Computed values

crystal & space group & system & theory & remark & result & observed \\
\hline
LuYAl2O6 & P4/mmm & at 4 GPa & MACE-MPA-0 (machine-learned potential) & - & average volume per atom 9.8 Å³ per atom & - \\
crednerite (CuMnO2) & - & +1.5% axial strain in the [010] direction & PBE & - & largest atomic spin magnetic moment 3.661 μB & unstrained CuMnO2 (C2/m): ordered moment = 3.03 μB (for Mn, 4 K, neutron powder diffraction) \\
SnGeSi2O8 & Imm2 & - & rigid-ion Morse (force field) & - & frequency of the lowest Γ-point optical mode (negative values denote imaginary frequencies) -207.9 cm⁻¹ & - \\
NiCoCu2In2 & #187 & - & PET-OMat-S (machine-learned potential) & - & frequency of the lowest Γ-point optical mode (negative values denote imaginary frequencies) -49.09 cm⁻¹ & - \\
MgZnO2 & #166 & +2.4% axial strain in the [0001] direction & r2SCAN & - & CBM effective mass 0.28 mₑ & - \\
cubic HfO2 & #225 & - & r2SCAN & - & formation energy -3.85 eV/atom & HfO2 (monoclinic, P21/c): formation enthalpy = -1144.7 kJ/mol, or -3.9547 eV/atom (298 K) \\
SrC2N2S2 & #15 & - & optB88-vdW & - & calculated band gap Eg 3.81 eV & - \\
CaGa2Si2 & #99 & - & PET-OMat-S (machine-learned potential) & - & frequency of the lowest Γ-point optical mode (negative values denote imaginary frequencies) 40.02 cm⁻¹ & - \\
Mo5B2Si & #140 & (001) in-plane biaxial strain of -1.2% & r2SCAN & - & relative change in the (001) interplanar spacing 1.144 % & - \\
SrBrI & - & free-standing 2D crystal & r2SCAN & doubtful & E_vac − E_CBM 2.35 eV & - \\
hexagonal LiO & - & - & PBE & - & average volume per atom 8.5 Å³ per atom & volume = 8.47 Å³/atom (diffraction) \\
Sr2MgReO6 & #225 & - & MACE-MPA-0 (machine-learned potential) & - & average volume per atom 12.8 Å³ per atom & Sr2MgReO6 (I4/mmm): volume = 12.30 Å³/atom (diffraction) \\
NbGaC2 & #164 & using the NbSiC2 cell parameters & PBEsol & - & DOS within ~0.2 eV of EF 0.197 states/eV per atom & - \\
Sn3SSe5 & R3 & +0.75% biaxial strain in the (0001) plane & PBE+D3 & - & average volume per atom 26.9 Å³ per atom & - \\
Pd3As & I-4 & - & PBE & - & DOS within ~0.4 eV of EF 0.434 states/eV per atom & - \\
alpha-quartz GeO2 & - & - & CHGNet 0.3.0 (machine-learned potential) & - & average volume per atom 14.4 Å³ per atom & volume = 13.53 Å³/atom (diffraction) \\
BiCl3 & #221 & - & HSEsol & - & calculated band gap Eg 1.55 eV & - \\
Hf3TiO8 & Immm & -3% uniaxial strain along [100] & PET-OMat-S (machine-learned potential) & - & energy relative to the unstrained structure 13.28 meV atom⁻¹; σ_uniaxial (tensile > 0) -11.75 GPa & - \\
CoNiCuSn & P21/m & - & PBE & - & net magnetization 0.32 μB/atom & - \\
bunsenite (NiO) & - & (110)-plane biaxial strain: +1.6%, cell clamped out of plane & PBE & not the ground state & calculated band gap Eg 0.00 eV & unstrained NiO (rocksalt (cubic), Fm-3m): band gap = 4.3 eV \\
Pd2AuAg & #12 & pressurized to 5 GPa & PET-OMat-S (machine-learned potential) & - & average volume per atom 15.9 Å³ per atom & - \\
GeSb2Te4 & R-3m & - & SevenNet-l3i5 (machine-learned potential) & - & formation energy -0.02 eV/atom & formation enthalpy = -79.14 kJ/mol (layered tetradymite-like, 298 K, silver-saturated, extrapolated from 455-505 K, EMF of galvanic cells) \\
AuScZn2 & #225 & - & revTPSS & - & average volume per atom 15.5 Å³ per atom & - \\
SnGeSeTe & - & free-standing 2D crystal, uniaxial strain of -0.8% in the sheet plane, transverse to the shortest primitive vector & LDA & - & energy relative to the unstrained structure 0.199 meV atom⁻¹; in-plane uniaxial stress (+ tensile, − compressive) -0.153 N/m & - \\